[PBEsol] tetragonal LaRu2SiAs in I4mm, #107, P = 6 GPa: V/N = 17.0 Å3/atom
[r2SCAN+D3(BJ)] tetragonal ordered Mg0.5Cd0.5Sc4Zr in I4/mmm, #139: V/N = 23.2 Å3/atom
[TM] tetragonal ZrRh2Au in P4/mmm, #123: V/N = 15.8 Å3/atom
[r²SCAN] rhombohedral SrThBr6 in R-3, #148: V/N = 38.0 Å3/atom
[HSE06] rhombohedral In2CO in R-3m, #166: V/N = 14.6 Å3/atom
[HSE06] tetragonal PdPtAgZn in I4/mmm, #139: V/N = 15.2 Å3/atom
[optB86b-vdW] rhombohedral ordered In0.25Ga0.75P in R3m, #160: V/N = 21.8 Å3/atom
[HSE06] tetragonal CaRu2GeAs in I4mm, #107: V/N = 17.8 Å3/atom
[rVV10] monoclinic TiSnS2Se2 in Pm, #6, P = 2 GPa: V/N = 22.5 Å3/atom
[r2SCAN+SOC] tetragonal RuAl2 in P4/mmm, #123: V/N = 16.7 Å3/atom
[HISS] tetragonal Ir2CoAl3 in P4/mmm, #123: V/N = 12.7 Å3/atom
[SCAN] GaAlBSb3 in C2221: V/N = 24.9 Å3/atom
[MACE-MPA-0 (machine-learned potential)] rhombohedral Mg2Zn5S7 in R3m, #160: V/N = 21.1 Å3/atom
[BEEF-vdW] rhombohedral Bi in R-3m: V/N = 38.8 Å3/atom; vs experiment: volume = 35.39 Å³/atom (diffraction)
[PET-OMat-S (machine-learned potential)] orthorhombic TeS2 in Fdd2, #43: V/N = 28.6 Å3/atom
[r²SCAN] LaZnAl in Imm2, -1% biaxial strain in the (001) plane: V/N = 22.8 Å3/atom
[rigid-ion Morse (force field)] trigonal ordered Mg0.75Zn0.25O in P3m1, #156, -0.75% (0001) biaxial strain: V/N = 11.9 Å3/atom
[r²SCAN] monoclinic AgGaS2 in C2/m, #12: V/N = 20.4 Å3/atom; vs experiment: AgGaS2 (I-42d): volume = 21.30 Å³/atom (diffraction)
[PBEsol] triclinic Cd5HgS4Te2 in P1, #1: V/N = 27.6 Å3/atom
[PBEsol] rhombohedral ordered BeMgSe0.5Te1.5 in R3m, #160: V/N = 25.7 Å3/atom
[HSEsol] rhombohedral Mg4Rh3Cu in R-3m, #166: V/N = 14.4 Å3/atom
[SCAN] tetragonal As2O2Se in I4/mmm, #139: V/N = 14.2 Å3/atom
[rev-vdW-DF2] trigonal In2Al2PBi3 in P3m1, #156: V/N = 32.4 Å3/atom
[HSE06] monoclinic MgV2O6 in C2/m, #12, -0.8% (010) biaxial strain: V/N = 13.1 Å3/atom; vs experiment: unstrained MgV2O6 (C2/m): volume = 11.28 Å³/atom (diffraction)
[HSE06] trigonal Cu2Ga in P-3m1, #164: V/N = 12.9 Å3/atom
[PET-OMat-S (machine-learned potential)] LaY2In3 in P4/mmm: V/N = 28.0 Å3/atom
[SCAN+rVV10] rhombohedral MgGa2O4 in R3m, #160: V/N = 10.2 Å3/atom
[GFN1-xTB (tight binding)] rhombohedral GaN in R3m, #160: V/N = 12.9 Å3/atom; vs experiment: GaN (P63mc): volume = 11.52 Å³/atom (diffraction)
[PBEsol] TlTeO3F in P21/m: V/N = 16.9 Å3/atom
[r2SCAN+D3(BJ)] rhombohedral Ga3Al4As7 in R3m, #160: V/N = 22.5 Å3/atom
[PBEsol] Ga3N2As in P3m1, -1% biaxial strain in the (10-10) plane: V/N = 14.4 Å3/atom
[HSE06] monoclinic ordered LuTa0.5Nb0.5Se4 in P2, #3: V/N = 24.4 Å3/atom